Compound; Space group; lab value; Functional; Direction-averaged hole mass [m_0]
ZnGe4(AsO4)6; R-3; -; r2SCAN+rVV10, averaged at 300 K; 15.24
NaAgSc₂O₄; P3̄m1; -; r2SCAN+rVV10, without spin-orbit coupling, averaged at 300 K, over all directions; 2.79
tetragonal ZnP₂; -; ZnP2 (P21/c): hole mass = 4.27 m_e (along a, exciton reflectivity and transmission spectra); r2SCAN, without spin-orbit coupling, averaged at 300 K; 0.61
SbO(SO₄)F; P2₁/c; -; r2SCAN+rVV10, averaged at 300 K; 5.22
SbO(AsO4); P212121; -; r2SCAN+rVV10, averaged at 300 K; 7.37
RaGeO₃; R3̄m; -; r2SCAN, averaged at 300 K, over all directions; 3.70
GaGeAsO₆; P312; -; r2SCAN+rVV10, averaged at 300 K; 2.30
Sc2TeO6; P321; -; r2SCAN+rVV10, averaged at 300 K; 10.41
Li₃SbAs₂O₉; P3̄; -; r2SCAN+rVV10, averaged at 300 K; 7.29
Na₂MgSiSe₄; C2; -; r2SCAN, averaged at 300 K, over all directions; 2.22
LiCuAl2S4; I-4; -; r2SCAN, averaged at 300 K, over all directions; 5.86
Ba₂ZnAs₂S₆; P2₁; -; r2SCAN, without spin-orbit coupling, averaged at 300 K, over all directions; 4.11
Y₆MoH₆O₆; R3̄; -; r2SCAN+rVV10, without spin-orbit coupling, averaged at 300 K, over all directions; 5.47
Ba4Hf3O9F2; P4/nmm; -; r2SCAN+rVV10, without spin-orbit coupling, averaged at 300 K, over all directions; 1.80
ordered Mg₂.₈₁₂₅Cd₀.₁₈₇₅N₂; R3; -; r2SCAN, without spin-orbit coupling, averaged at 300 K, over all directions; 9.41
Al₄Ge₃O₁₂; P2₁2₁2; -; r2SCAN, without spin-orbit coupling, averaged at 300 K, over all directions; 2.89